formula; symmetry; case; method; result; lab value
In5AlP6; P3m1, trigonal; -; GFN1-xTB (tight binding); "Hill shear modulus 26.08 GPa; modulus of elasticity (Hill average) 69.36 GPa; single-crystal elastic constant C11 103.5 GPa; single-crystal elastic constant C12 51.22 GPa; single-crystal elastic constant C13 43.08 GPa; single-crystal elastic constant C33 130.3 GPa"; -
Mg4S2SeTe; Pm, monoclinic; -; PET-OMat-S (machine-learned potential); "Hill shear modulus 15.79 GPa; modulus of elasticity (Hill average) 42.39 GPa; highest Γ-point phonon frequency of the simulation cell 340.2 cm⁻¹; polycrystalline Poisson's ratio ν (Hill average) 0.342; longitudinal sound velocity v_l (polycrystalline) 4.783 km s⁻¹; polycrystalline shear wave velocity 2.342 km s⁻¹"; -
RuAl2; Fddd; at 4 GPa; GGA-PBEsol; "Hill shear modulus 117.5 GPa; modulus of elasticity (Hill average) 294.1 GPa; polycrystalline Poisson's ratio ν (Hill average) 0.252; longitudinal sound velocity v_l (polycrystalline) 7.440 km s⁻¹; polycrystalline shear wave velocity 4.286 km s⁻¹; θ_D^el 596.3 K"; RuAl2 (orthorhombic TiSi2 type, Fddd) at ambient pressure: Debye temperature 520 K (ceramic, from elastic constants, ultrasonic pulse echo)
Ca2La2Ru; P4/mmm, tetragonal; -; PET-OMat-S (machine-learned potential); "Hill shear modulus 14.95 GPa; modulus of elasticity (Hill average) 39.32 GPa; single-crystal elastic constant C11 57.60 GPa; single-crystal elastic constant C12 38.82 GPa; single-crystal elastic constant C13 19.20 GPa; single-crystal elastic constant C33 53.87 GPa"; -
CsYSSe; R3m, rhombohedral; -; GGA-PBEsol; "Hill shear modulus 23.46 GPa; modulus of elasticity (Hill average) 59.23 GPa; single-crystal elastic constant C11 72.18 GPa; single-crystal elastic constant C12 26.03 GPa; single-crystal elastic constant C13 23.07 GPa"; -
KNa2InCl6; R-3, rhombohedral; -; PET-OMAD-S+D3(BJ) (machine-learned potential); "Hill shear modulus 10.79 GPa; modulus of elasticity (Hill average) 28.00 GPa; single-crystal elastic constant C11 34.76 GPa; single-crystal elastic constant C12 17.73 GPa; single-crystal elastic constant C13 15.28 GPa; single-crystal elastic constant C33 42.28 GPa"; -
RuPdGa2; Fm-3m; -; MACE-MPA-0 (machine-learned potential); "Hill shear modulus 50.49 GPa; modulus of elasticity (Hill average) 138.4 GPa; single-crystal elastic constant C11 227.2 GPa; single-crystal elastic constant C12 153.3 GPa; single-crystal elastic constant C44 62.22 GPa; polycrystalline Poisson's ratio ν (Hill average) 0.370"; -
ScAl3B8; P6/mmm, hexagonal; -; PET-OMAD-S (machine-learned potential); "Hill shear modulus 120.8 GPa; modulus of elasticity (Hill average) 296.3 GPa; single-crystal elastic constant C11 517.4 GPa; single-crystal elastic constant C12 95.41 GPa; single-crystal elastic constant C13 10.85 GPa; single-crystal elastic constant C33 391.0 GPa"; -
InGa2P2As; Imm2, orthorhombic; -; PET-OMAD-S (machine-learned potential); "Hill shear modulus 35.58 GPa; modulus of elasticity (Hill average) 90.91 GPa; polycrystalline Poisson's ratio ν (Hill average) 0.278; empirically estimated Vickers hardness 5.373 GPa; longitudinal sound velocity v_l (polycrystalline) 4.908 km s⁻¹; polycrystalline shear wave velocity 2.724 km s⁻¹"; -
BaGaAs; P3m1, trigonal; -; GGA-PBEsol; "Hill shear modulus 23.15 GPa; modulus of elasticity (Hill average) 58.83 GPa; single-crystal elastic constant C11 74.45 GPa; single-crystal elastic constant C12 23.60 GPa; single-crystal elastic constant C13 33.15 GPa; single-crystal elastic constant C33 56.76 GPa"; -
AcCuTeO6; P312, trigonal; -; GGA-PBEsol; "Hill shear modulus 49.34 GPa; modulus of elasticity (Hill average) 131.2 GPa; single-crystal elastic constant C11 212.0 GPa; single-crystal elastic constant C12 107.4 GPa; single-crystal elastic constant C13 88.96 GPa; single-crystal elastic constant C33 173.6 GPa"; -
CdMg3SeTe3; Amm2, orthorhombic; -; PET-OMat-S+D3(BJ) (machine-learned potential); "Hill shear modulus 11.00 GPa; modulus of elasticity (Hill average) 30.18 GPa; polycrystalline Poisson's ratio ν (Hill average) 0.372; longitudinal sound velocity v_l (polycrystalline) 3.566 km s⁻¹; polycrystalline shear wave velocity 1.610 km s⁻¹; θ_D^el 170.9 K"; -